Calculated properties

rev-vdW-DF2 predicts that WZrS2Se2 (P3m1, trigonal) has a formation energy of -1.0 eV per atom.
vdW-DF-C09 gives Rh3IrAl4 (P4/mmm, tetragonal) a volume of 13 Å³ per atom.
DFT (r2SCAN) gives TlRhS2 (R3m, rhombohedral) a density of 7.548 g/cm³, a mean distance to the nearest neighbour of 2.592 Å, a lattice constant a of 3.625 Å, a lattice constant c of 21.54 Å and a mean distance from the Tl site to its 16 nearest neighbours of 3.564 Å.
PET-OMat-S (machine-learned potential) predicts that Ba3Cd2P4 (C2/m, monoclinic) has a volume of 27 Å³ per atom.
DFT (PBEsol) gives MgCrO3 (Cmcm) a volume of 14 Å³ per atom.
DFT (PBEsol) predicts that BeAg2SnTe3S (P1, triclinic) has a formation energy of -0.2 eV per atom.
DFT (r2SCAN) predicts that Ba2Bi2O5 (Ima2, orthorhombic) (-4.5% biaxial strain in the (001) plane, other dimensions held) has an energy relative to the unstrained cell of 46.45 meV/atom and a mean in-plane stress, positive in tension of -8.961 GPa.
In experiments on C8H4N2S2 (P21/c) at ambient pressure, the volume is 11.69 Å³/atom (153 K, diffraction). rVV10 predicts that C8H4N2S2 (P21/c) (at 2 GPa) has a volume of 10 Å³ per atom.
PET-OMat-S (machine-learned potential) predicts that LiBa2CuSb2 (P-6m2, hexagonal) has a bulk modulus of 37 GPa.
hybrid DFT (HSE06) gives Sr3MgO4 (Pm-3m, cubic) a density of 4.676 g/cm³, a mean distance to the nearest neighbour of 2.498 Å, a lattice constant a of 4.996 Å and a mean distance from the Mg site to its 6 nearest neighbours of 2.498 Å.
r2SCAN+rVV10 gives Ta2Mo5 (C2/m, monoclinic) a density of states within about 0.2 eV of the Fermi level of 0.474 states/eV per atom.
PET-MAD-S 1.6 (machine-learned potential) predicts that B2 HfRu (Pm-3m) (+1.5% uniaxial strain along [111]) (remark: without LO-TO splitting) has a highest zone-center phonon of 157 cm⁻¹.